DFT results

PET-OMat-S (machine-learned potential) predicts that HfPdAl [F-43m] has a longitudinal speed of sound in a polycrystal of 3.728 km/s, a transverse speed of sound in a polycrystal of 1.070 km/s and an elastic Debye temperature of 134.2 K. PET-OMat-S (machine-learned potential) gives Nb4CN3 [Pm-3m] a longitudinal speed of sound in a polycrystal of 7.331 km/s, a transverse speed of sound in a polycrystal of 3.775 km/s and an elastic Debye temperature of 563.2 K. DFT-PBEsol predicts that wurtzite SiGe [P63mc] has a longitudinal speed of sound in a polycrystal of 6.337 km/s, a transverse speed of sound in a polycrystal of 3.791 km/s and an elastic Debye temperature of 449.6 K. MACE-MPA-0 (machine-learned potential) predicts that fluorite-type niobium dihydride [Fm-3m] has a longitudinal speed of sound in a polycrystal of 6.786 km/s, a transverse speed of sound in a polycrystal of 2.932 km/s and an elastic Debye temperature of 495.9 K. As measured, RbF (Fm-3m) has a longitudinal speed of sound of 3.416 km/s (rock salt, 295 K, Hill average of single-crystal constants, ultrasonic pulse), a transverse speed of sound of 1.82 km/s (rock salt, polycrystal) and a Debye temperature of 216 K (NaCl structure, 298 K, from Debye-Waller factors, X-ray/neutron diffraction or Mossbauer). SevenNet-0 (machine-learned potential) gives rock salt rubidium fluoride [Fm-3m] a longitudinal speed of sound in a polycrystal of 3.374 km/s, a transverse speed of sound in a polycrystal of 1.847 km/s and an elastic Debye temperature of 214.1 K. DFT-r2SCAN gives Al4P3As [Pm] a longitudinal speed of sound in a polycrystal of 7.488 km/s, a transverse speed of sound in a polycrystal of 4.245 km/s and an elastic Debye temperature of 508.9 K. PET-OMat-S (machine-learned potential) gives Sc3SnC [Pm-3m] a longitudinal speed of sound in a polycrystal of 6.629 km/s, a transverse speed of sound in a polycrystal of 4.101 km/s and an elastic Debye temperature of 507.7 K. DFT-r2SCAN gives B2 rhodium aluminide [Pm-3m] a longitudinal speed of sound in a polycrystal of 6.601 km/s, a transverse speed of sound in a polycrystal of 3.600 km/s and an elastic Debye temperature of 505.9 K. SevenNet-l3i5+D3(BJ) (machine-learned potential) predicts that GeCO4 [F-43m] has a longitudinal speed of sound in a polycrystal of 8.403 km/s, a transverse speed of sound in a polycrystal of 2.853 km/s and an elastic Debye temperature of 390.3 K. In experiments on Mg2Sn (Fm-3m), the Debye temperature is 240 K. DFT-r2SCAN predicts that antifluorite magnesium stannide has a longitudinal speed of sound in a polycrystal of 5.108 km/s, a transverse speed of sound in a polycrystal of 3.139 km/s and an elastic Debye temperature of 348.9 K. MACE-MPA-0+D3(BJ) (machine-learned potential) predicts that barium selenide [Fm-3m] (with the lattice vectors of BaS) has a longitudinal speed of sound in a polycrystal of 4.232 km/s, a transverse speed of sound in a polycrystal of 2.293 km/s and an elastic Debye temperature of 238.1 K. As measured, Au (Fm-3m) has a longitudinal speed of sound of 3240 m/s (293 K, hard-drawn), a transverse speed of sound of 1200 m/s (293 K, hard drawn) and a Debye temperature of 165 K (compiled low-temperature limit). PET-OMat-S (machine-learned potential) gives gold [Fm-3m] a longitudinal speed of sound in a polycrystal of 2.717 km/s, a transverse speed of sound in a polycrystal of 0.358 km/s and an elastic Debye temperature of 46.58 K. As measured, BaB6 (Pm-3m) has a Debye temperature of 824 K. DFT-PBE predicts that barium hexaboride [Pm-3m] has a longitudinal speed of sound in a polycrystal of 8.589 km/s, a transverse speed of sound in a polycrystal of 5.491 km/s and an elastic Debye temperature of 804.9 K. Measurements on Cu (Fm-3m) find a longitudinal speed of sound of 4560 m/s, or 4.56 km/s, a transverse speed of sound of 2.325 km/s (polycrystal, 295 K) and a Debye temperature of 344 K (fcc). GFN1-xTB (tight binding) gives face-centered cubic copper a longitudinal speed of sound in a polycrystal of 3.537 km/s, a transverse speed of sound in a polycrystal of 1.487 km/s and an elastic Debye temperature of 207.9 K. DFT-PBE predicts that FeCo [Pm-3m] (on the lattice of BeCo) has a longitudinal speed of sound in a polycrystal of 8.187 km/s, a transverse speed of sound in a polycrystal of 3.777 km/s and an elastic Debye temperature of 616.0 K. MACE-MPA-0 (machine-learned potential) predicts that SrHfSe3 [Pm-3m] has a longitudinal speed of sound in a polycrystal of 4.078 km/s, a transverse speed of sound in a polycrystal of 2.112 km/s and an elastic Debye temperature of 231.7 K.